crystal & symmetry & case & measured & method & result \\
\hline
tetragonal CoLaGe & #129 & - & a = 4.194, c = 7.028 Å (diffraction) & DFT (PBEsol) & a 4.130 angstrom; lattice constant c 6.970 angstrom; mass per unit volume 7.556 g/cc; avg. NN distance rNN 2.596 angstrom; distance from cobalt to the closest atom in its first coordination shell 2.398 angstrom; longest Co–X distance (X = first-shell neighbor) 2.398 angstrom \\
tetragonal BiNiPd6 & #123 & - & - & DFT (PBEsol) & a 3.976 angstrom; lattice constant c 7.700 angstrom; mass per unit volume 12.36 g/cc; avg. NN distance rNN 2.707 angstrom; distance from palladium to the closest atom in its first coordination shell 2.672 angstrom; longest Pd–X distance (X = first-shell neighbor) 2.866 angstrom \\
CuV2O6 & P-1 & -0.8% biaxial strain in the (001) plane & CuV2O6 (P-1): a = 3.543 Å (diffraction, on the paper's own axes) & HSE06 hybrid DFT & a 3.567 angstrom; cell length b 5.022 angstrom; lattice constant c 6.824 angstrom; mass per unit volume 3.717 g/cc; avg. NN distance rNN 1.717 angstrom; distance from vanadium to the closest atom in its first coordination shell 1.628 angstrom \\
C24H16 & P21 & at 2 GPa & C24H16 (P21): a = 6.157, b = 7.252, c = 16.757 Å (single crystal, single-crystal X-ray diffraction, on the paper's own axes) & rVV10 & a 5.960 angstrom; cell length b 6.773 angstrom; mass per unit volume 1.532 g/cc; avg. NN distance rNN 1.151 angstrom; distance from hydrogen to the closest atom in its first coordination shell 1.085 angstrom; longest H–X distance (X = first-shell neighbor) 1.090 angstrom \\